Computed values

Crystal; Symmetry; System; Theory; Remark; Result; lab value
W₅NbAl₂; P-4m2; -; HSE06; -; density of electronic states g(E) within roughly 0.2 eV on either side of the Fermi level 0.229 states/eV per atom; -
NaMgSb; F-43m; -; MACE-MPA-0 (machine-learned potential); -; average volume per atom 28 Å³ per atom; NaMgSb (P4/nmm): volume 27.57 Å³/atom (diffraction)
CsNa₂Bi; Pmmn; -1% uniaxial strain along [010]; HSE12s; -; calculated E_g 0.4 eV; -
Mg₂Cd₂HgS₅; Imm2; -; PBEsol; -; "transverse acoustic velocity v_T in polycrystalline form 1.979 km s⁻¹; θ_D from the mean sound velocity 230.5 K"; -
La₃In₂Ge; P-3m1; -; MACE-MPA-0 (machine-learned potential); -; "elastic stiffness constant C44 14.19 GPa; Poisson's ratio (Voigt–Reuss–Hill average) 0.378; longitudinal sound speed in the polycrystalline material 3.228 km s⁻¹; transverse acoustic velocity v_T in polycrystalline form 1.431 km s⁻¹; θ_D from the mean sound velocity 156.1 K"; -
SiSSe; C2/m; at 1 GPa; HSE06+D3; without LO-TO splitting; highest optical phonon frequency at Γ 594 cm-1; -
Zr2NbIn; P4/mmm; -; r²SCAN; -; E_f -0.2 eV per atom; -
Al2B3P4Sb; R3m; -; PBEsol; -; E_f -0.1 eV per atom; -
ordered Hf₀.₅Zr₀.₅N; P-3m1; -; LAK; -; E_f -1.8 eV per atom; -
MnCo2Ge; Fm-3m; -4.5% biaxial strain in the (001) plane, other dimensions held; r²SCAN; -; "⟨d_NN⟩ 2.388 angstrom; minimum distance from Co to its nearest neighbors 2.388 angstrom; maximum first-shell bond length around cobalt 2.388 angstrom"; -
Rb2MgZnSTe2; Cm; -; PET-OMAD-S (machine-learned potential); -; "G_H 10.80 GPa; aggregate Young's modulus Y (VRH) 27.46 GPa; Poisson's ratio (Voigt–Reuss–Hill average) 0.271; longitudinal sound speed in the polycrystalline material 2.903 km s⁻¹; transverse acoustic velocity v_T in polycrystalline form 1.627 km s⁻¹; θ_D from the mean sound velocity 170.1 K"; -
Ga₅P₂As₂Sb; Imm2; -; B3LYP; -; calculated E_g 1.5 eV; -